- wurtzite zinc selenide: PBE (remark: without LO-TO splitting) highest optical phonon frequency at Γ 203 cm^-1; vs experiment: ZnSe (zinc blende, F-43m): highest zone-centre phonon = 205 cm⁻¹ (powder, 300 K, Raman scattering)